r2SCAN predicts that CaTiC (P-3m1) (remark: the magnetic order is undecided) has a magnetization M of 0.09 μB per atom.

DD-r2SCANH with spin-orbit coupling predicts that Bi2O3 (R3, no. 146) has a lowest direct band-to-band transition energy minus band gap in DD-r2SCANH of 0.00 eV.

r2SCAN+rVV10 gives ZnBi (Pbca) (no spin) an atomic volume of 26.4 Å³ per atom. Measurements on ZnBi (P63mc) find a volume of 33.44 Å³/atom (diffraction).

r2SCAN+U predicts that Cu3Mg2AlO8 (P4332) has an atomic volume of 10.0 Å³ per atom.

r2SCAN+U gives NbAl2MnLi3O7 (Pca21, no. 29) a modulus of rigidity (G) of 92 GPa and a Young's modulus of elasticity of 228 GPa.

r2SCAN+U gives CoCuO2 (I213, no. 199) a calculated smallest direct band-gap energy Eg,dir of 0.95 eV.

r2SCAN gives InMnPt2 (I4/mmm, no. 139) an atomic volume of 16.1 Å³ per atom.

r2SCAN gives MoN (P63/mmc, no. 194) a formation energy per atom of -0.50 eV per atom. In the lab, MoN (phase not stated) shows a formation enthalpy of -70 kJ/mol, or -0.363 eV/atom.

r2SCAN+D4 gives TiZnBi2O6 (Cm, no. 8) an energy above the convex hull of competing phases of 167 meV atom⁻¹.

r2SCAN predicts that V4Pd5Cu (P4/m) has a modulus of rigidity (G) of 71 GPa and a Young's modulus of elasticity of 186 GPa.

G0W0 from HSE06 with spin-orbit coupling gives Y4Sb3As (Pm-3m) (start: HSE06) a class margin from G₀W₀ quasiparticle energies of 0.87 eV, a signed inversion gap at the G0W0 level (negative when bands are inverted) of -0.96 eV and a lasting inversion energy E_inv at the G_0W_0 level of -0.87 eV.

r2SCAN+rVV10 gives WHf2O7 (P21, no. 4) a mass per unit volume of 9.18 g cm⁻³, an energy above the convex hull of competing phases of 35 meV atom⁻¹ and a cohesive energy (E_coh) of 7.39 eV per atom.

r2SCAN+rVV10 predicts that Cr4Zr3Se12 (P3) has a mass per unit volume of 5.54 g cm⁻³, a cohesive energy (E_coh) of 4.60 eV per atom and a N(EF) of 0.043 per eV per atom.

r2SCAN+rVV10 predicts that Mg2FeO3(OH)2 (P63/mmc) has a formation energy per atom of -1.98 eV per atom.

r2SCAN+rVV10 gives Bi3FeCa8ON2 (P4/mmm, no. 123) (remark: the magnetic order is undecided) a magnetization M of 0.00 μB per atom.

r2SCAN+rVV10 predicts that Pt3GeSe5 (Pnma) has a calculated smallest direct band-gap energy Eg,dir of 0.47 eV.

r2SCAN+rVV10 predicts that the (101) surface plane of Mn2Zn6As2Te5 (I-4m2, no. 119) has an E_surf of 0.55 J/m².

r2SCAN predicts that BeMn2Si3 (P4mm, no. 99) has a magnetization M of 0.00 μB per atom.

r2SCAN predicts that Hf3O5 (P-1, no. 2) has a mass per unit volume of 10.40 g cm⁻³, a cohesive energy (E_coh) of 7.66 eV per atom and a N(EF) of 0.049 per eV per atom.

r2SCAN predicts that GaFe3Ge2 (P6/mmm, no. 191) has a magnetization M of 0.00 μB per atom.

r2SCAN+rVV10 gives HgBeO2 (Pna21) a mass per unit volume of 9.31 g cm⁻³, an energy above the convex hull of competing phases of 132 meV atom⁻¹ and a cohesive energy (E_coh) of 4.18 eV per atom.

r2SCAN+rVV10 gives Zr3Se5 (P3m1, no. 156) an atomic volume of 24.0 Å³ per atom.

r2SCAN predicts that TaTi2N2 (C2/m, no. 12) has a mass per unit volume of 8.82 g cm⁻³, an energy above the convex hull of competing phases of 11 meV atom⁻¹, a cohesive energy (E_coh) of 6.94 eV per atom and a N(EF) of 0.41 per eV per atom.

r2SCAN+rVV10 gives Sn2GeO4 (P21/c) a mass per unit volume of 5.79 g cm⁻³, an energy above the convex hull of competing phases of 56 meV atom⁻¹ and a cohesive energy (E_coh) of 4.82 eV per atom.